Calculated properties

Calculations on a nanosheet of Sn₂HfTe₆ with r2SCAN+rVV10 (remark: doubtful) yield a density of states N(E) averaged over approximately E_F ± 0.2 eV of 0.325 states/eV per atom.

Calculations on CaAuAs (space group P-62m) with WC (remark: doubtful) yield a density of states N(E) averaged over approximately E_F ± 0.2 eV of 0.116 states/eV per atom.

With r2SCAN, we obtain for LaKAs (space group Imm2, #44) (at 6 GPa) a density of states N(E) averaged over approximately E_F ± 0.2 eV of 0.483 states/eV per atom.

Calculations on CoLaSi (space group P4/nmm, #129) with PBEsol yield a density of states N(E) averaged over approximately E_F ± 0.2 eV of 0.511 states/eV per atom, a near-E_F spin polarization of 35.05 %, a max. atomic spin moment m_s of 0.367 Bohr magnetons, a magnetocrystalline anisotropy per atom (positive favours an easy axis over an easy plane) of -0.012 meV atom⁻¹, a MAE per unit volume (positive for easy-axis anisotropy) of -0.104 MJ/m³ and an orbital magnetic moment μ_L of the most magnetic species of 0.011 Bohr magnetons.

With LDA, we obtain for LaHg2Cd (space group Fm-3m) (remark: doubtful) a density of states N(E) averaged over approximately E_F ± 0.2 eV of 0.361 states/eV per atom and a mean magnitude of the group velocity on the Fermi surface of 9.950 10⁵ m/s.

Calculations on L12 FeNi₃ (space group Pm-3m, #221) with LDA yield a density of states N(E) averaged over approximately E_F ± 0.2 eV of 0.777 states/eV per atom, a near-E_F spin polarization of -59.00 % and a max. atomic spin moment m_s of 2.693 Bohr magnetons. As measured, it has an ordered moment of 2.97 μB (for Fe, neutron diffraction).

With LDA, we obtain for Sr2ScAuS6 (space group Fm-3m) a density of states N(E) averaged over approximately E_F ± 0.2 eV of 0.598 states/eV per atom.

Calculations on ZnAg₃Y₄ (space group P4/mmm, #123) ((001) biaxial strain, ε = +1%) with LDA yield a density of states N(E) averaged over approximately E_F ± 0.2 eV of 0.735 states/eV per atom.

Calculations on Nb₂TaTi₃GeSi₂ (space group Amm2, #38) with HSE03 yield a density of states N(E) averaged over approximately E_F ± 0.2 eV of 0.541 states/eV per atom.

With r2SCAN, we obtain for Ni₂CoPdGe₂ (space group P-6m2, #187) a density of states N(E) averaged over approximately E_F ± 0.2 eV of 0.707 states/eV per atom.

With PBEsol, we obtain for UWN4 (space group P4/mmm) (+0.5% biaxial strain in the (001) plane) a density of states N(E) averaged over approximately E_F ± 0.2 eV of 0.401 states/eV per atom, an E_strained − E_unstrained of 1.111 meV atom⁻¹ and a half-trace of the in-plane stress tensor (compression negative) of 3.224 GPa.

With SCAN, we obtain for NiCo (space group P4/nmm, #129) a density of states N(E) averaged over approximately E_F ± 0.2 eV of 0.831 states/eV per atom, a mean magnitude of the group velocity on the Fermi surface of 3.682 10⁵ m/s, a near-E_F spin polarization of -69.55 % and a max. atomic spin moment m_s of 1.910 Bohr magnetons. Experimentally, NiCo (alloy, Fm-3m) has an ordered moment of 1.8 μB (for Co, neutron diffuse scattering).